At the r²SCAN level, gamma-iron disilicide shows an average volume per atom of 13 Å³ per atom. In experiments on FeSi2 (P4/mmm), the volume is 12.47 Å³/atom (diffraction).
At the optB86b-vdW level, alpha-GeSe (Pnma) shows an average volume per atom of 23 Å³ per atom. In the lab, it shows a volume of 22.57 Å³/atom (diffraction).
At the r²SCAN level, tetragonal CoY$_4$Si$_2$ (I4/mmm, No. 139) shows an average volume per atom of 23 Å³ per atom.
According to r²SCAN, orthorhombic Ta$_5$C$_3$ (Pbca, No. 61) has an average volume per atom of 13 Å³ per atom.
According to r²SCAN, orthorhombic FeYN$_2$ (Pnma, No. 62) has an average volume per atom of 12 Å³ per atom.
According to r²SCAN, tetragonal Ir$_5$Ta$_3$Sc$_2$ (P4/mmm, No. 123) has an average volume per atom of 16 Å³ per atom.
According to r2SCAN+rVV10, orthorhombic AuSnO$_4$B (Cmcm, No. 63) has an average volume per atom of 13 Å³ per atom.
At the r²SCAN level, MnFe2P3 (Pnma) shows an average volume per atom of 12 Å³ per atom.
At the r2SCAN+rVV10 level, triclinic WInBiSe$_5$ (P$\bar{1}$, No. 2) shows an average volume per atom of 26 Å³ per atom.
At the r2SCAN+rVV10 level, 1T-zirconium diselenide shows an average volume per atom of 26 Å³ per atom.
At the r²SCAN level, orthorhombic UAgO$_4$ (Cmmm, No. 65) shows an average volume per atom of 14 Å³ per atom.
According to HSEsol, tetragonal Cs$_2$AgBF$_6$ (P4/nbm, No. 125) has an average volume per atom of 19 Å³ per atom.
According to r2SCAN+rVV10, triclinic Nb$_2$Zn$_2$Se$_5$ (P1, No. 1) has an average volume per atom of 22 Å³ per atom.
At the r²SCAN level, hexagonal InGe$_3$N$_3$ (P6$_3$mc, No. 186) shows an average volume per atom of 14 Å³ per atom.
According to r²SCAN, monoclinic Al$_2$ScYO$_6$ (C2/c, No. 15) has an average volume per atom of 12 Å³ per atom.
At the r²SCAN level, tetragonal Sc$_2$ZnS$_4$ (P4/mmm, No. 123) shows an average volume per atom of 19 Å³ per atom.
At the r2SCAN+rVV10 level, orthorhombic Hg$_2$TeSe (Cmmm, No. 65) shows an average volume per atom of 33 Å³ per atom.
At the r²SCAN level, trigonal SnIrCo$_2$ (P3m1, No. 156) shows an average volume per atom of 15 Å³ per atom.
At the r²SCAN level, trigonal Fe$_{10}$Ni$_7$O$_{24}$ (P3m1, No. 156) shows an average volume per atom of 10 Å³ per atom.
At the r2SCAN+U level, Rb3LiMn2InF11 (P4/nmm, tetragonal) shows an average volume per atom of 14 Å³ per atom.
According to r²SCAN, monoclinic Ac$_2$SiO$_5$ (P2$_1$/c, No. 14) has an average volume per atom of 16 Å³ per atom.
According to r2SCAN+rVV10, triclinic B$_2$TeS$_2$ (P1, No. 1) has an average volume per atom of 19 Å³ per atom.
At the r2SCAN+rVV10 level, rhombohedral Cr$_3$CaRb$_3$CsBr$_6$Cl$_6$ (R$\bar{3}$, No. 148) shows an average volume per atom of 28 Å³ per atom.
According to r²SCAN, tetragonal VTiCa$_2$N$_4$ (P4mm, No. 99) has an average volume per atom of 13 Å³ per atom.